Simulation summary

monoclinic Sn5S2Se8 (C2/m), sheet, 2-layer-thick film by BEEF-vdW => calculated band gap E_g 0.91 eV; vs experiment: bulk SnS0.4Se1.6 (alloy, P-3m1): optical gap 1.41 eV (300 K, piezoreflectance)